Simulation summary

According to MACE-MPA-0 (machine-learned potential), cubic BaZrO3 has a bulk modulus B_0 of 150 GPa. At the GFN1-xTB (tight binding) level, ordered AlP0.5As0.5 in Pmn21 shows a bulk modulus B_0 of 69 GPa. At the MACE-MPA-0+D3(BJ) (machine-learned potential) level, Ga1 In1 Se1 Te1 in R3m shows a bulk modulus B_0 of 27 GPa. According to MACE-MPA-0+D3(BJ) (machine-learned potential), ordered AlP0.4As0.6 in R3m has a bulk modulus B_0 of 93 GPa. According to MACE-MPA-0 (machine-learned potential), luzonite-type InGa3P4 in P-43m has a bulk modulus B_0 of 78 GPa. According to PBE+U, O3 W1 in Cmcm has a bulk modulus B_0 of 148 GPa. As measured, O3 W1 (P21/c) has a bulk modulus of 27 GPa. At the PET-MAD-S 1.6 (machine-learned potential) level, Au4 La3 Sn4 in Immm shows a bulk modulus B_0 of 72 GPa. According to PET-OMat-S (machine-learned potential), Ge1 Mo1 Si1 in Pmn21 has a bulk modulus B_0 of 165 GPa. At the r2SCAN+rVV10 level, Al1 Ga2 In2 P5 in I-4m2 shows a bulk modulus B_0 of 82 GPa. According to PET-OMat-S (machine-learned potential), HfCoNiSi2 in I-4m2 has a bulk modulus B_0 of 179 GPa. At the DFT-PBEsol level, ZnCdV2O7 in C2 shows a bulk modulus B_0 of 102 GPa. According to DFT-PBEsol, Ga6PAs5 in P3m1 has a bulk modulus B_0 of 72 GPa. According to PET-OMAD-S (machine-learned potential), C1 Hf2 N3 Zr2 in I4/mmm has a bulk modulus B_0 of 243 GPa. At the DFT-r2SCAN level, As1 Br4 Cl1 Mg4 in P-6 shows a bulk modulus B_0 of 33 GPa. At the PET-MAD-S 1.6+D3(BJ) (machine-learned potential) level, ordered Na0.75Li0.25H in Pm-3m shows a bulk modulus B_0 of 25 GPa. At the MACE-MPA-0 (machine-learned potential) level, C in Fd-3m shows a bulk modulus B_0 of 359 GPa. Experimentally, C (Fd-3m) has a bulk modulus of 442 GPa (diamond, ultrasonic measurement).